Simulation summary

We ran rigid-ion Morse (force field) on BaAl2Ge2O8 (P-3) and found that its atomic volume is 15 A^3/atom. Experiment gives BaAl2Ge2O8 (C2/c) a volume of 15.11 Å³/atom (diffraction).